Zn4Si2O7(OH)2·H2O in Imm2 / HSEsol / a-axis lattice constant 8.380 Å / lattice constant b 10.673 Å / unit cell dimension c 5.053 Å; vs measured: a = 8.37, b = 10.722, c = 5.118 Å (orthorhombic hemimorphite, single crystal, single-crystal X-ray diffraction, on the paper's own axes)